Simulation summary

DFT-LDA run on cubic C (Fd-3m) finished: volume per atom = 5.5 A^3/atom [expt.: volume 5.67 Å³/atom (diffraction)]